Simulation summary

crystal & space group & case & functional & remark & result & lab value \\
\hline
rhombohedral rubidium trichlorostannate & R$\bar{3}$ & neutral Sn-on-Cl antisite defect ($\mathrm{Sn_{Cl}}$), 30-atom host supercell & DD-RSH-CAM & doubtful & theoretical largest gap near E$_F$ 2.541 eV & - \\
NbS3-I & P-1 & - & HSE06 & - & theoretical largest gap near E$_F$ 1.090 eV; theoretical E$_{LUMO}$ − E$_{HOMO}$ 1.090 eV & band gap 1.0 eV (photoconduction edge) \\
chalcopyrite zinc silicon diarsenide & I$\bar{4}$2d & Ti atom occupying a Si lattice site ($\mathrm{Ti_{Si}}$), x_Ti = 25% & HSE06 & - & theoretical largest gap near E$_F$ 1.530 eV; theoretical E$_{LUMO}$ − E$_{HOMO}$ 1.530 eV & undoped ZnSiAs2 (I-42d): band gap 1.7 eV \\
orthorhombic Ba$_2$O$_5$W & Pnma & Ca atom occupying a W lattice site ($\mathrm{Ca_{W}}$), substituted fraction x = 1/4 & PBEsol & - & theoretical largest gap near E$_F$ 2.300 eV; theoretical E$_{LUMO}$ − E$_{HOMO}$ 0.124 eV & undoped Ba2O5W (Pnma): band gap 3.9 eV (powder, UV-vis diffuse reflectance) \\
monoclinic Mg$_3$S$_5$SeZn$_3$ & Cm & neutral S vacancy ($\mathrm{V_{S}}$) (site 2 of 3), 36-atom host supercell & HISS & - & theoretical largest gap near E$_F$ 3.301 eV; theoretical E$_{LUMO}$ − E$_{HOMO}$ 3.301 eV & - \\
stannite Cu$_2$GeHgS$_4$ & - & - & PBEsol0+SOC & - & theoretical largest gap near E$_F$ 1.878 eV; theoretical E$_{LUMO}$ − E$_{HOMO}$ 1.878 eV & Cu2GeHgS4 (high-temperature orthorhombic, Pmn21): band gap 1.6 eV \\
Lu2Te3 & R-3 & Sc substituting for Lu (site 2 of 3), 1 in 12 & r2SCAN+D3(BJ)-ATM & - & theoretical largest gap near E$_F$ 1.085 eV; theoretical E$_{LUMO}$ − E$_{HOMO}$ 1.085 eV & - \\
CuPN2 & I-42d & V substituting for Cu, 1 in 8 & optPBE-vdW & - & theoretical largest gap near E$_F$ 0.938 eV; theoretical E$_{LUMO}$ − E$_{HOMO}$ 0.000 eV & - \\
Mg2SiO4 & P-3m1 & Mo substituting for Si, 1 in 6 & r2SCAN-L & - & theoretical largest gap near E$_F$ 2.722 eV; theoretical E$_{LUMO}$ − E$_{HOMO}$ 1.449 eV & undoped Mg2SiO4 (forsterite, Pnma): band gap 8.8 eV \\
S$_3$SeSn$_2$ & - & Sb atom occupying a Se lattice site ($\mathrm{Sb_{Se}}$) in a sheet, substituted fraction x = 1/6 & HISS & - & theoretical largest gap near E$_F$ 1.090 eV; theoretical E$_{LUMO}$ − E$_{HOMO}$ 1.090 eV; net μ$_{spin}$ per cell 1 μB; largest single-site spin moment (m$_{max}$) 0.380 μB & - \\
tetragonal O$_5$PbSr$_4$ & I4 & neutral Sr-on-Pb antisite defect ($\mathrm{Sr_{Pb}}$), 40-atom host supercell & HSE12 & - & theoretical largest gap near E$_F$ 4.037 eV; theoretical E$_{LUMO}$ − E$_{HOMO}$ 4.037 eV & - \\
triclinic BiCrS$_3$ & P$\bar{1}$ & Sn atom occupying a Bi lattice site ($\mathrm{Sn_{Bi}}$), substituted fraction x = 1/6 & r²SCAN & doubtful: the moment doesn't fit the electron count, so bands are partly filled on this k-mesh & theoretical largest gap near E$_F$ 0.242 eV; theoretical E$_{LUMO}$ − E$_{HOMO}$ 0.000 eV & - \\
tetragonal As$_5$In$_7$Sb$_2$ & I$\bar{4}$m2 & - & HISS & - & theoretical largest gap near E$_F$ 0.431 eV; theoretical E$_{LUMO}$ − E$_{HOMO}$ 0.431 eV & - \\
Sr4Al6O12S & I-43m & - & MS0 & - & theoretical largest gap near E$_F$ 3.929 eV; theoretical E$_{LUMO}$ − E$_{HOMO}$ 3.929 eV & - \\
monoclinic indium orthovanadate & C2/m & P atom occupying an O lattice site ($\mathrm{P_{O}}$) (site 1 of 5), substituted fraction x = 1/32 & HSE06 & - & theoretical largest gap near E$_F$ 2.129 eV; theoretical E$_{LUMO}$ − E$_{HOMO}$ 1.396 eV; net μ$_{spin}$ per cell 1 μB; largest single-site spin moment (m$_{max}$) 0.384 μB & - \\
tetragonal MgS$_3$Zn$_2$ & I$\bar{4}$m2 & - & HSE06 & - & theoretical largest gap near E$_F$ 3.663 eV; theoretical E$_{LUMO}$ − E$_{HOMO}$ 3.663 eV & - \\
monoclinic AlIn$_2$PSb$_2$ & Cm & neutral P-on-Al antisite defect ($\mathrm{P_{Al}}$) (next to 2 P and 2 Sb), 36-atom host supercell & r²SCAN & - & theoretical largest gap near E$_F$ 0.640 eV; theoretical E$_{LUMO}$ − E$_{HOMO}$ 0.640 eV & - \\
rhombohedral strontium orthovanadate & R$\bar{3}$m & P atom occupying an O lattice site ($\mathrm{P_{O}}$) (5-fold site), substituted fraction x = 1/32 & HISS & - & theoretical largest gap near E$_F$ 2.254 eV; theoretical E$_{LUMO}$ − E$_{HOMO}$ 2.254 eV; net μ$_{spin}$ per cell 1 μB; largest single-site spin moment (m$_{max}$) 0.435 μB & undoped Sr3V2O8 (R-3m): optical gap 3.75 eV (powder, diffuse reflectance edge) \\
α-P3N5 & C2/c & S substituting for N (site 3 of 3), 1 in 30 & HSE06 & - & theoretical largest gap near E$_F$ 2.051 eV; theoretical E$_{LUMO}$ − E$_{HOMO}$ 1.328 eV; net μ$_{spin}$ per cell 1 μB; largest single-site spin moment (m$_{max}$) 0.141 μB & P3N5 (amorphous): optical gap 5.1 eV (film, approximate value) \\
tetragonal Ca$_6$Se$_8$Zr & I4/mmm & I atom occupying a Se lattice site ($\mathrm{I_{Se}}$) (6-fold site), substituted fraction x = 1/16 & MGGAC & - & theoretical largest gap near E$_F$ 2.525 eV; theoretical E$_{LUMO}$ − E$_{HOMO}$ 0.000 eV & - \\
NbMo2ReTe8 & Pmm2 & Bi substituting for Te (site 4 of 4), 1 in 32 & r2SCAN+rVV10 & - & theoretical largest gap near E$_F$ 0.388 eV; theoretical E$_{LUMO}$ − E$_{HOMO}$ 0.000 eV & - \\
monoclinic HgS$_3$Se$_3$Zn$_5$ & Pm & neutral Se vacancy ($\mathrm{V_{Se}}$) (site 2 of 3), 24-atom host supercell & PBEsol & - & theoretical largest gap near E$_F$ 1.210 eV; theoretical E$_{LUMO}$ − E$_{HOMO}$ 1.210 eV & - \\
triclinic niobia & P$\bar{1}$ & - & HSE06 & - & theoretical largest gap near E$_F$ 3.855 eV; theoretical E$_{LUMO}$ − E$_{HOMO}$ 3.855 eV & Nb2O5 (phase not stated): band gap 3.4 eV (n-type) \\
rhombohedral Ga$_3$N$_2$P & R3 & In atom occupying a Ga lattice site ($\mathrm{In_{Ga}}$) (next to 3 N and 1 P), substituted fraction x = 1/24 & evGW@r2SCAN & - & theoretical largest gap near E$_F$ 1.051 eV; theoretical E$_{LUMO}$ − E$_{HOMO}$ 1.051 eV & - \\
Tl2PdHgCl6 & C2/m & - & PBEsol & - & theoretical largest gap near E$_F$ 1.373 eV; theoretical E$_{LUMO}$ − E$_{HOMO}$ 1.373 eV & - \\
triclinic Bi$_2$MnTe$_4$ & P$\bar{1}$ & - & HSE06 & not the ground state & theoretical largest gap near E$_F$ 1.086 eV; theoretical E$_{LUMO}$ − E$_{HOMO}$ 1.086 eV; largest single-site spin moment (m$_{max}$) 4.646 μB & Bi2MnTe4 (R-3m): band gap 0.17 eV (single crystal, 30 K, infrared interband onset), ordered moment 4.04 μB (for Mn, 10 K, neutron powder diffraction) \\
monoclinic calcium fluorotitanate & C2/m & Sr atom occupying a Ca lattice site ($\mathrm{Sr_{Ca}}$), substituted fraction x = 1/4 & r²SCAN & doubtful: the cells may differ in a second way, such as a distortion that only some of them made, so their differences needn't come from the stated change & theoretical largest gap near E$_F$ 5.420 eV; theoretical E$_{LUMO}$ − E$_{HOMO}$ 5.420 eV & - \\
rhombohedral CrF$_6$Hg & R$\bar{3}$ & - & HSE06 & doubtful & theoretical largest gap near E$_F$ 2.954 eV & - \\
tetragonal CaO$_4$Ru & I4$_1$ & - & HSE06 & doubtful & theoretical largest gap near E$_F$ 2.047 eV & - \\
monoclinic Pb$_7$S$_5$SeTe & Cm & - & AM05 & - & theoretical largest gap near E$_F$ 0.484 eV; theoretical E$_{LUMO}$ − E$_{HOMO}$ 0.484 eV & - \\
melilite-type Ba$_2$CoGe$_2$O$_7$ & - & - & r²SCAN & - & theoretical largest gap near E$_F$ 1.639 eV; theoretical E$_{LUMO}$ − E$_{HOMO}$ 1.639 eV & - \\
CsSc3Cu2Te6 & C2/m & neutral Sc-on-Te antisite (next to 3 Cu and 2 Sc), 36-atom cell & HSE12s & doubtful & theoretical largest gap near E$_F$ 0.328 eV; net μ$_{spin}$ per cell 3 μB & - \\